Simulation summary

1. Cd<sub>5</sub>S<sub>3</sub>Te<sub>2</sub> [Imm2, orthorhombic]: LDA (remark: doubtful: it includes the strain energy of another functional's geometry) formation energy per atom -0.51 eV per atom
2. Mn5FeGeGa [Amm2]: r²SCAN (remark: doubtful: it includes the strain energy of another functional's geometry) formation energy per atom 0.09 eV per atom
3. VTi<sub>2</sub>C<sub>2</sub> [C2/m, monoclinic]: PET-OMAD-S (machine-learned potential) formation energy per atom -0.74 eV per atom
4. CaRhSi [P4/nmm]: TM (remark: doubtful: it includes the strain energy of another functional's geometry) formation energy per atom -0.84 eV per atom
5. Ta<sub>4</sub>ZnCa<sub>3</sub>N<sub>4</sub>O<sub>8</sub> [P-42m, tetragonal]: LDA (remark: doubtful: it includes the strain energy of another functional's geometry) formation energy per atom -2.47 eV per atom
6. ZnZr<sub>5</sub> [P4/mmm, tetragonal]: PET-MAD-S 1.6 (machine-learned potential) formation energy per atom -0.08 eV per atom
7. Mg2Y [I41/amd]: r²SCAN formation energy per atom -0.05 eV per atom [observed: Mg2Y (P63/mmc): formation enthalpy = -0.1244 eV/atom (calorimetry)]
8. PdRuGeSi [Pmn2<sub>1</sub>, orthorhombic]: rev-vdW-DF2 (remark: doubtful: it includes the strain energy of another functional's geometry) formation energy per atom -0.47 eV per atom
9. VTi<sub>3</sub>O<sub>8</sub> [Immm, orthorhombic]: r²SCAN formation energy per atom -3.17 eV per atom
10. Ni<sub>5</sub>Co [Cmmm, orthorhombic]: HSE (remark: doubtful: it includes the strain energy of another functional's geometry) formation energy per atom -0.11 eV per atom
11. NaGeP [P6<sub>3</sub>mc, hexagonal]: r²SCAN-L (remark: doubtful: it includes the strain energy of another functional's geometry) formation energy per atom -0.36 eV per atom
12. stannite-type SnHgCu<sub>2</sub>S<sub>4</sub>: r²SCAN formation energy per atom -0.39 eV per atom